TiTaNiGa5 (#123), in the TiTaNiAl5 lattice; TM; N(E) within ~0.2 eV of EF 0.646 states/eV per atom; spin polarization near EF -0.26 %; highest spin moment of any atom 0.506 μB
Hf5C4P (Immm); DFT-HSE06; E_f -1.0 eV per atom
LiAgIn2Se4 (#82); DFT-HSE06; average volume per atom 27 A^3/atom
barium titanium selenide (#156); DFT-HSE06; calculated min. direct gap 1.274 eV; vs expt.: BaTiSe3 (P31c): band gap 0.2 eV (lowest absorption edge in polarised infrared transmission)